First-principles data

Measurements on unstrained AgP2 (P21/c) find a thermal conductivity of 1.2 W/(m K) (polycrystal, 295 K, less the electrons' part, lattice part of the measured thermal conductivity). We ran PET-OMat-S (machine-learned potential) on monoclinic AgP2 (No. 14) (under biaxial strain of +1% in the (100) plane) and found that its average lattice thermal conductivity at 300 K is 0.889 W/m·K and its κ_l,avg (300 K, no isotope scattering) is 0.889 W/m·K. As measured, CSi (4H, P63mc) has a thermal conductivity of 4.9 W/(cm K) (very high purity, lightly n-type) and a thermal conductivity of 4.8 W/(cm K) (single crystal, 5e+15 carriers per cm³, in the basal plane, 298 K, n-type, steady-state temperature difference). As measured, CSi (4H, P63mc) at ambient pressure has a thermal conductivity of 324 W/(m K) (single crystal, along c, 300 K, semi-insulating). We ran PET-OMAD-S (machine-learned potential) on 4H-CSi (No. 186) (pressurized to 5 GPa) and found that its average lattice thermal conductivity at 300 K is 493.5 W/m·K, its lattice contribution to the thermal conductivity normal to the c axis at 300 K is 534.8 W/m·K, its κ_ph ∥ c at 300 K is 411.0 W/m·K and its κ_l,avg (300 K, no isotope scattering) is 559.9 W/m·K. As measured, Ge0.25Si0.75 (alloy, amorphous) has a thermal conductivity of 0.76 W/(m K) (film, differential 3-omega) and a thermal conductivity of 0.76 W/(m K) (298 K, sputtered film, out-of-plane). We ran PET-MAD-S 1.6 (machine-learned potential) on trigonal ordered Ge0.25Si0.75 (No. 156) (pressurized to 4 GPa) and found that its average lattice thermal conductivity at 300 K is 90.58 W/m·K, its lattice contribution to the thermal conductivity normal to the c axis at 300 K is 99.98 W/m·K, its κ_ph ∥ c at 300 K is 71.78 W/m·K and its κ_l,avg (300 K, no isotope scattering) is 103.2 W/m·K. When trigonal ordered GaP0.75As0.25 (No. 156) is calculated with PET-OMAD-S (machine-learned potential), the average lattice thermal conductivity at 300 K is 36.68 W/m·K, the lattice contribution to the thermal conductivity normal to the c axis at 300 K is 40.51 W/m·K, the κ_ph ∥ c at 300 K is 29.03 W/m·K and the κ_l,avg (300 K, no isotope scattering) is 37.95 W/m·K. When tetragonal C4Si3Ti (No. 115) (pressurized to 16 GPa) is calculated with DFT-PBEsol (remark: doubtful: two programs disagree under PBEsol), the average lattice thermal conductivity at 300 K is 109.0 W/m·K, the lattice contribution to the thermal conductivity normal to the c axis at 300 K is 143.1 W/m·K and the κ_l,avg (300 K, no isotope scattering) is 121.4 W/m·K. In experiments on InSb (F-43m), the thermal conductivity is 18 W/(m K) (zincblende, 298 K). When zincblende InSb is calculated with DFT-PBEsol, the average lattice thermal conductivity at 300 K is 13.99 W/m·K and the κ_l,avg (300 K, no isotope scattering) is 14.08 W/m·K. We ran PET-MAD-S 1.6 (machine-learned potential) on rhombohedral ordered Ga0.75Al0.25P0.5As0.5 (No. 160) and found that its average lattice thermal conductivity at 300 K is 32.84 W/m·K, its lattice contribution to the thermal conductivity normal to the c axis at 300 K is 37.99 W/m·K and its κ_l,avg (300 K, no isotope scattering) is 33.68 W/m·K. When tetragonal ordered Ba0.5Sr0.5FBr (No. 99) is calculated with DFT-PBEsol (remark: doubtful: two programs disagree under PBEsol), the average lattice thermal conductivity at 300 K is 1.727 W/m·K, the lattice contribution to the thermal conductivity normal to the c axis at 300 K is 2.016 W/m·K, the κ_ph ∥ c at 300 K is 1.149 W/m·K and the κ_l,avg (300 K, no isotope scattering) is 1.733 W/m·K. We ran DFT-PBEsol on PbS2 (Pa-3) (remark: doubtful) and found that its average lattice thermal conductivity at 300 K is 0.642 W/m·K and its κ_l,avg (300 K, no isotope scattering) is 0.642 W/m·K. In the lab, P2SnZn (I-42d) shows a thermal conductivity of 4.2 W/(m K) (polycrystal, 300 K, flash thermal diffusivity). We ran PET-OMat-S+D3(BJ) (machine-learned potential) on chalcopyrite P2SnZn (No. 122) and found that its average lattice thermal conductivity at 300 K is 39.47 W/m·K, its lattice contribution to the thermal conductivity normal to the c axis at 300 K is 39.04 W/m·K, its κ_ph ∥ c at 300 K is 40.33 W/m·K and its κ_l,avg (300 K, no isotope scattering) is 45.58 W/m·K. When cubic ordered Na1.75Li0.25Te (No. 215) is calculated with DFT-PBEsol (remark: doubtful), the average lattice thermal conductivity at 300 K is 1.870 W/m·K and the κ_l,avg (300 K, no isotope scattering) is 1.879 W/m·K. In the lab, YScO3 (cubic sesquioxide, Ia-3) shows a thermal conductivity of 4.1 W/(m K) (single crystal, undoped). When YScO3 (R3c) is calculated with PET-MAD-S 1.6 (machine-learned potential), the average lattice thermal conductivity at 300 K is 11.70 W/m·K, the lattice contribution to the thermal conductivity normal to the c axis at 300 K is 12.13 W/m·K, the κ_ph ∥ c at 300 K is 10.83 W/m·K and the κ_l,avg (300 K, no isotope scattering) is 11.70 W/m·K.